AgCuS (Cmcm): calculated and measured properties

Volume
- calculated, a learned potential, on a structure that the potential relaxed and DFT didn't, by a learned potential, on a structure that it relaxed and DFT didn't: 18.48 Å³/atom
- lab: 18.00 Å³/atom (diffraction)